Crystal & Symmetry & Case & Theory & Remark & Result & observed \\
\hline
tetragonal SrLa$_{2}$Te$_{4}$ (strontium lanthanum telluride) & I$\bar{4}$2d & - & the study of doping limits (r2SCAN+rVV10, against HSE06's band edges) & - & n-type Fermi-level limit below E$_{C}$ -0.091 eV; Fermi-level limit for hole doping, measured upward from the top of the valence band 0.97 eV & - \\
tetragonal InVO$_{4}$ (indium vanadium oxide) & I$\bar{4}$ & - & r2SCAN+rVV10 & - & incompressibility 6 GPa & InVO4 (Cmcm): bulk modulus 69 GPa (powder, synchrotron X-ray diffraction in a diamond-anvil cell) \\
orthorhombic Ag$_{3}$InSb$_{2}$ (silver indium antimonide) & Cmcm & - & r2SCAN+rVV10 & - & net magnetization 0.0 Bohr magnetons per atom & - \\
monoclinic intermetallic Ca$_{2}$Pd$_{2}$Al & C2/c & - & DFT (r2SCAN) & - & formation energy per atom -0.8 eV/atom & - \\
Sr24Hf3ZrO32 & Pm-3m & - & DFT (r2SCAN) & - & calculated density 5.17 g cm⁻³; decomposition energy ΔE$_{d}$ (compound minus competing phases) 23 meV/atom; atomization energy per atom 5.82 eV/atom & - \\
triclinic La$_{17}$O$_{36}$SbSc$_{6}$ & P1 & - & DFT (PBEsol) & - & incompressibility 124 GPa & - \\
triclinic In$_{4}$Sn$_{3}$O$_{12}$ (indium tin oxide) & P$\bar{1}$ & Sb$_\text{Sn}$ & the study of a defect (r2SCAN, against HSE06's band edges) & - & defect formation energy E$_{f}$ (E$_{F}$ at midgap, most favorable chemical potentials) -2.03 eV & - \\
rhombohedral Y$_{5}$Zr$_{3}$N$_{8}$ (yttrium zirconium nitride) & R$\bar{3}$m & - & DFT-LDA & - & G 158 GPa; elastic modulus (E) 383 GPa & - \\
Ca2CrSbO6 & P21/c & - & r2SCAN+U & - & calculated density 5.06 g cm⁻³; decomposition energy ΔE$_{d}$ (compound minus competing phases) -12 meV/atom & - \\
triclinic Sr$_{4}$Hf$_{3}$TiO$_{12}$ (strontium hafnium titanium oxide) & P$\bar{1}$ & - & an optimally tuned hybrid with spin-orbit coupling & - & calculated E$_{gap}$ 5.1 eV & - \\
tetragonal MgBeSe$_{2}$ (magnesium beryllium selenide) & I$\bar{4}$2d & - & DD-RSH-CAM with spin-orbit coupling & - & calculated E$_{gap}$ 4.2 eV & - \\
tetragonal Li$_{2}$InAlS$_{4}$ (lithium indium aluminum sulfide) & I$\bar{4}$ & - & r2SCAN+rVV10 & - & formation energy per atom -1.3 eV/atom & - \\
Zr2MnFe3 & R-3m & - & DFT (r2SCAN) & - & minimum swap energy ΔE$_{swap}$ over pairs of unlike atoms 0.10 eV & - \\
monoclinic B$_{3}$O$_{6}$Sb & C2 & (20$\bar{1}$) face & r2SCAN+rVV10 & may be polar & surface energy per unit area 1.1 J/m2 & - \\
monoclinic Hf$_{2}$Ti$_{3}$C$_{4}$ (hafnium titanium carbide) & C2/m & - & DFT (r2SCAN) & - & G 156 GPa; elastic modulus (E) 373 GPa & - \\
orthorhombic Y$_{2}$CuS (yttrium copper sulfide) & Cmcm & - & r2SCAN+rVV10 & - & formation energy per atom -1.3 eV/atom & - \\
orthorhombic Cs$_{2}$Ag$_{2}$ZrTe$_{4}$ (cesium silver zirconium telluride) & C222 & gap: HSE06, wavelength: 589, thickness: 500 & DFT (r2SCAN) & - & calculated Kane energy at the minimum direct band gap 0.36 eV & - \\
Mg$_{2}$MnO$_{6}$W & R3, rhombohedral & - & r2SCAN+U & - & net magnetization 0.0 Bohr magnetons per atom & - \\
trigonal MnRu$_{6}$Si$_{5}$ (manganese ruthenium silicide) & P$\bar{3}$m1 & - & DFT (r2SCAN) & - & calculated density 8.87 g cm⁻³; decomposition energy ΔE$_{d}$ (compound minus competing phases) 0 meV/atom; atomization energy per atom 6.00 eV/atom; density of states at the Fermi level 0.22 per eV per atom & - \\
hexagonal LiZnGe (lithium zinc germanide) & P$\bar{6}$m2 & - & DFT (r2SCAN) & - & net magnetization 0.0 Bohr magnetons per atom & - \\
monoclinic Mg$_{3}$Hg$_{12}$RuSe$_{16}$ (magnesium mercury ruthenium selenide) & Cm & - & r2SCAN+rVV10 & - & largest site-resolved magnetic moment 1.36 μ_B; saturation magnetic polarisation J$_{s}$ 0.00 T; magnitude of the spin polarization at the Fermi level 0.00 % & - \\
orthorhombic intermetallic Gd$_{2}$Ni$_{2}$In & Cmmm & (010) face & RPBE & - & adsorption energy of atomic hydrogen at the GGA-RPBE level -0.66 eV; adsorption energy of atomic oxygen at the GGA-RPBE level -1.68 eV; RPBE adsorption energy of H relative to that of O 1.02 eV & - \\
tetragonal intermetallic ScPd$_{5}$Sn & P4/mmm & - & r2SCAN+rVV10 & - & incompressibility 153 GPa & - \\
rhombohedral InPSeZn & R3m & - & r2SCAN+rVV10 & - & calculated density 4.99 g cm⁻³; decomposition energy ΔE$_{d}$ (compound minus competing phases) 20 meV/atom; atomization energy per atom 3.22 eV/atom & - \\